First-principles data

At the r²SCAN level, CaAgAs (space group P63mc) shows a lattice constant a of 4.465 Å, a lattice constant c of 7.728 Å, a density of 5.548 g/cm³, a mean distance to the nearest neighbour of 2.767 Å and a shortest distance from Ag to another atom of 2.597 Å. According to PBEsol, Co3PO7 (space group R3m) (remark: not the ground state) has an energy of formation of -1.30 eV/atom. According to RPA@r²SCAN, CaHfN2 (space group Pmmn) has an energy of formation of -1.47 eV/atom. At the r²SCAN level, θ-MnN (space group I4/mmm) shows a lattice constant a of 2.980 Å, a lattice constant c of 4.151 Å, a density of 6.209 g/cm³ and a mean distance to the nearest neighbour of 2.076 Å. In the lab, it shows a = 2.994, c = 4.175 Å (synchrotron powder X-ray diffraction). At the PBEsol level, V2ZrPd4Ge2Si2 (space group Immm) shows an energy of formation of -0.59 eV/atom. At the r²SCAN level, Hf2ZrVN4 (space group Pmmm) (at 3 GPa) shows a volume of 11.1 Å³/atom. At the r²SCAN level, HfCuGa (space group P-62m) shows a bulk modulus of 145 GPa. At the PBEsol level, rhombohedral perovskite lanthanum cobaltite (-0.5% biaxial strain in the (0001) plane) shows a volume of 10.7 Å³/atom. Measurements on unstrained LaCoO3 (Pm-3m) find a volume of 11.15 Å³/atom (diffraction).